DFT results

formula	space group	case	theory	remark	highest optical phonon frequency at Γ [cm⁻¹]	experimental value
HfCo$_{2}$NiSi$_{4}$ (hafnium cobalt nickel silicide)	Pm	-	SevenNet-0 (machine-learned potential)	without LO-TO splitting	427	-
B$_{2}$NP	Cmm2	P = 6 GPa	PET-OMAD-S+D3(BJ) (machine-learned potential)	without LO-TO splitting	1277	-
TiO2	C2221	-	rigid-ion Morse (force field)	without LO-TO splitting	984	TiO2 (rutile, P42/mnm): highest zone-centre phonon 826 cm⁻¹ (single crystal, B2g mode)
Ga$_{3}$AlN$_{3}$P	P3m1	-	PET-MAD-S 1.6 (machine-learned potential)	without LO-TO splitting	746	-
ordered Ge$_{0.5}$Sn$_{0.5}$Te$_{2}$	-	freestanding sheet	DFT-PBEsol	without LO-TO splitting	179	-
In$_{3}$GaSe$_{2}$S$_{2}$	P3m1	-	PET-OMat-S+D3(BJ) (machine-learned potential)	without LO-TO splitting	282	-
Al4AsP3	P-43m	+1.5% biaxial strain in the (111) plane	DFT-PBEsol	without LO-TO splitting	417	-
MnNi$_{2}$Sb (manganese nickel antimonide)	P6$_{3}$/mmc	-	SevenNet-0 (machine-learned potential)	without LO-TO splitting	189	-
Ti-Ag-Al compound TiAgAl$_{2}$	P4/mmm	-	DFT-PBE	without LO-TO splitting	322	-
Ru-Pt compound RuPt	P4/mmm	-1.6% biaxial strain parallel to (001)	DFT-PBEsol	without LO-TO splitting	216	-
BaHCl	P63/mmc	on the lattice of SrHCl	DFT-PBE	without LO-TO splitting	1165	-
Zr$_{2}$CN	P4/mmm	+3% biaxial strain parallel to (100)	DFT-r2SCAN	without LO-TO splitting	494	-
TaSi$_{4}$CGe$_{4}$	Cm	-	PET-MAD-S 1.6 (machine-learned potential)	without LO-TO splitting	706	-
In$_{4}$P$_{2}$BiSb	Cm	-	PET-MAD-S 1.6 (machine-learned potential)	without LO-TO splitting	301	-
Lu	P63/mmc	-	DFT-PBEsol	without LO-TO splitting	126	-
CuMn4FeS8	F-43m	-	MACE-MPA-0 (machine-learned potential)	without LO-TO splitting	363	-
MoReC$_{2}$Te$_{2}$	P2/m	-	DFT-PBE	without LO-TO splitting	813	-
WMoPdSi$_{3}$ (tungsten molybdenum palladium silicide)	Amm2	-	MACE-MPA-0 (machine-learned potential)	without LO-TO splitting	306	-
Sr3HfTi2O9	P4/mmm	-	DFT-PBEsol	without LO-TO splitting	793	-
BaBrI	F$\bar{4}$3m	-	PET-MAD-S 1.6 (machine-learned potential)	without LO-TO splitting	93	-
wurtzite InP	P63mc	+1.6% uniaxial strain along [1-100]	DFT-PBEsol	without LO-TO splitting	324	unstrained InP (zincblende, F-43m): highest zone-centre phonon 308.2 cm⁻¹ (4.2 K, quoted from earlier work)
Mg$_{2}$MnZnO$_{4}$ (magnesium manganese zinc oxide)	P4mm	-	DFT-PBEsol	not the ground state; without LO-TO splitting	547	-
Cu$_{2}$TeBr$_{2}$	Pmmm	-	DFT (LDA)	without LO-TO splitting	238	-
In8N7As	Cm	-	PET-MAD-S 1.6 (machine-learned potential)	without LO-TO splitting	578	-
zinc germanium dinitride	R3m	P = 5 GPa	PET-OMat-S (machine-learned potential)	without LO-TO splitting	756	ZnGeN2 (Pna21) at ambient pressure: highest zone-centre phonon 785.9 cm⁻¹ (single crystal, polarized micro-Raman)
cristobalite-type BPO4	I-4	+2.25% biaxial strain in the (001) plane, other dimensions held	MACE-MPA-0+D3(BJ) (machine-learned potential)	without LO-TO splitting	1087	-
ordered Zn$_{0.5}$Cd$_{0.5}$Te	P$\bar{4}$m2	+3.6% equibiaxial strain in (001), other strain components zero	PET-OMat-S (machine-learned potential)	without LO-TO splitting	146	-
Pt$_{3}$S$_{2}$Se$_{4}$	C2/m	-2.4% biaxial strain parallel to (001)	PBE+D3(BJ)	without LO-TO splitting	325	-
Al3As2Sb	Cm	-	SevenNet-l3i5 (machine-learned potential)	without LO-TO splitting	339	-
Ba-Cd compound BaCd	Pm$\bar{3}$m	-	DFT-r2SCAN	without LO-TO splitting	85	-
Nb-Al compound NbAl$_{2}$	I4/mmm	P = 9 GPa	DFT-PBEsol	without LO-TO splitting	364	-
In-Ni-Sn compound In$_{2}$NiSn	Fm$\bar{3}$m	-	DFT (LDA)	without LO-TO splitting	131	-